Simulation summary

## orthorhombic ordered CuIn0.5Ga0.5O2 (Pnnm)
HSE06 results
computed lowest direct bandgap: 2.140 eV

## LaYRu4 (F-43m)
PBEsol results
a-axis lattice constant: 7.535 Å
D_calc: 9.816 g/cm3
⟨d_NN⟩: 2.813 Å

## tetragonal zinc aluminum selenide (P-42m), uniaxial strain ∥ [110]: +0.75%
PBEsol results
atomic volume: 23.5 Å^3/atom
experiment: unstrained ZnAl2Se4 (I-4): volume 23.58 Å³/atom (diffraction)

## tetragonal ScHf4Cu (P4/mmm)
r2SCAN results
near-Fermi-level density of states (DOS, window half-width ≈ 0.2 eV): 0.960 states/eV per atom
polarization-averaged intraband plasma energy: 2.892 eV
Drude ħω_p (ab-plane component): 3.156 eV
Drude plasma frequency for light polarized along c: 2.274 eV
product of resistivity and electron mean free path, averaged over directions: 18.14 10⁻¹⁶ Ω m²
in-plane ρ_0 × λ (⊥ c): 15.75 10⁻¹⁶ Ω m²

## orthorhombic NbNiIrPt (Pmmm)
AM05 results
transverse sound velocity v_t of the polycrystalline aggregate: 2.967 km/s
θ_D from elastic constants: 408.1 K

## trigonal ordered In0.25Al0.75P0.25As0.75 (P3m1)
LC-ωPBE results
computed band gap: 6.04 eV

## trigonal ordered TiS1.25Te0.75 (P3m1)
r²SCAN+D3(BJ) results
remark: without LO-TO splitting
highest phonon wavenumber at q = 0 (without LO–TO splitting): 372 cm-1

## tetragonal Mo3CuAl4 (P4/mmm)
PBEsol results
compression modulus: 175 GPa